We ran r²SCAN+U on iron sesquioxide [R-3] and found that its B is 172 GPa, its rigidity modulus is 85 GPa and its modulus of elasticity is 219 GPa. In the lab, Fe2O3 (R-3c) shows a bulk modulus of 231 GPa (powder, X-ray diffraction under hydrostatic compression below 30 kbar) and a Young's modulus of 228 GPa (298 K). In the lab, Fe2O3 (hematite, R-3c) shows a shear modulus of 92.8 GPa (isotropic mean value for mineral).
When Ba2HfP2S [P-3m1] is calculated with r²SCAN+rVV10, the rigidity modulus is 40.8 GPa and the modulus of elasticity is 102 GPa.
We ran r2SCAN on Ca4CoO5 [P3m1] and found that its density is 3.72 g/cm³ and its E_coh is 5.48 eV atom⁻¹.
We ran r2SCAN on ZrCuSiAs-type LaMnAsO [P4/nmm] and found that its density is 6.15 g/cm³, its formation energy with respect to competing phases is -190 meV atom⁻¹ and its E_coh is 5.42 eV atom⁻¹.